DFT results

chalcopyrite CuBSe$_{2}$ / WC / calculated electronic band gap: 1.33 eV
rock-salt SrS, (001) facet, film thickness 17.9 Å / HSE06@PBE / calculated electronic band gap: 3.48 eV [experiment: bulk SrS (face-centred cubic, Fm-3m): band gap = 4.3 eV]
Ge$_{2}$SiN$_{4}$ (space group P2$_{1}$/m) / GLLB-SC / calculated electronic band gap: 4.65 eV
AlN, (001)-oriented slab, slab thickness of about 8 Å / PW91 / calculated electronic band gap: 3.44 eV
SnO (space group Pbcm), sheet, 2 layers / HSE06@PBE / calculated electronic band gap: 2.77 eV [experiment: SnO (P4/nmm): optical gap = 4.2 eV (nanostructure, 1 layer, electron energy-loss onset)]
ordered Cs$_{0.25}$K$_{0.75}$ (space group P4/mmm) / GGA-PBEsol / calculated electronic band gap: 0.00 eV
CdCl2-type CoCl$_{2}$, isolated sheet, layer count 2 / rev-vdW-DF2 (remark: doubtful: the gap is so narrow that the bands may be crossed or inverted) / calculated electronic band gap: 0.11 eV [experiment: CoCl2 (R-3m): band gap = 3.9 eV (film, 1 layer, scanning tunnelling spectroscopy at low temperature)]
Mg$_{2}$SO (space group P4/mmm) / GW (G0W0@PBEsol) / calculated electronic band gap: 4.62 eV